[r²SCAN+rVV10] CdAl2SiAs4 (I-42m): atomic volume = 23.1 Å³/atom
[r2SCAN] La7Pd3 (P63mc): atomic volume = 30.8 Å³/atom
[r2SCAN] Rb2P3 (Fddd): atomic volume = 32.3 Å³/atom; vs experiment: Rb2P3 (Fmmm): volume = 31.77 Å³/atom (diffraction)
[r2SCAN] Ge(NH2)2 (Cmc21): atomic volume = 9.8 Å³/atom
[PBE] LiIr2Ga (Fm-3m): atomic volume = 13.2 Å³/atom
[r2SCAN] Sc3ZrCu4 (No. 229): atomic volume = 17.1 Å³/atom
[r2SCAN] Ge2N3H (No. 36): atomic volume = 11.6 Å³/atom
[r2SCAN] PtZnGe (No. 216): atomic volume = 17.3 Å³/atom
[r²SCAN+rVV10] KMgSiP2 (No. 12): atomic volume = 22.6 Å³/atom
[r²SCAN+rVV10] NaAlPo2 (No. 140): atomic volume = 30.9 Å³/atom
[rev-vdW-DF2] LuRhCl6 (No. 149): atomic volume = 25.0 Å³/atom
[r²SCAN+rVV10] Li3TlCl6 (C2/m): atomic volume = 21.2 Å³/atom
[r2SCAN] BaZnTiO4 (No. 1): atomic volume = 16.2 Å³/atom
[r²SCAN+rVV10] Ba2PbCeO6 (No. 148): atomic volume = 16.3 Å³/atom
[r2SCAN] AuSnP (Cc): atomic volume = 23.2 Å³/atom
[HSE06] NaHg2TaF8 (No. 10): atomic volume = 21.3 Å³/atom
[r2SCAN] Cd2SiF6 (No. 160): atomic volume = 18.4 Å³/atom
[rev-vdW-DF2] Li2B3N3Br2 (No. 150): atomic volume = 16.3 Å³/atom
[r2SCAN] TiIn3 (Cmmm): atomic volume = 22.2 Å³/atom
[PBEsol] ZrCu2Zn (No. 225): atomic volume = 14.3 Å³/atom; vs experiment: volume = 14.75 Å³/atom (diffraction)
[r²SCAN+rVV10] AuBr2F (No. 12): atomic volume = 28.9 Å³/atom
[r²SCAN+rVV10] Li2S2 (P63/mmc): atomic volume = 16.1 Å³/atom
[r²SCAN+D4] BiAl2Te2 (R-3m): atomic volume = 33.6 Å³/atom
[r2SCAN] tricalcium tungstate (No. 146): atomic volume = 13.3 Å³/atom; vs experiment: Ca3WO6 (P21/c): volume = 12.91 Å³/atom (diffraction)
[r2SCAN] AgAlO2 (P63/mmc): atomic volume = 11.0 Å³/atom; vs experiment: volume = 11.09 Å³/atom (diffraction)
[r²SCAN+D4] LaAsS (No. 62): atomic volume = 23.8 Å³/atom
[r2SCAN] SrPtP (No. 109): atomic volume = 21.4 Å³/atom
[PBEsol] Ca3La(BO3)3 (No. 40): atomic volume = 12.6 Å³/atom
[optB86b-vdW] NaSbS2 (R-3m): atomic volume = 22.7 Å³/atom; vs experiment: NaSbS2 (P-1): volume = 23.95 Å³/atom (diffraction)
[r2SCAN] Hf2PS (P-6m2): atomic volume = 17.8 Å³/atom
[r²SCAN+rVV10] AgBrCl6 (No. 148): atomic volume = 24.4 Å³/atom
[r2SCAN] In6WO12 (R-3): atomic volume = 12.3 Å³/atom; vs experiment: volume = 12.19 Å³/atom (diffraction)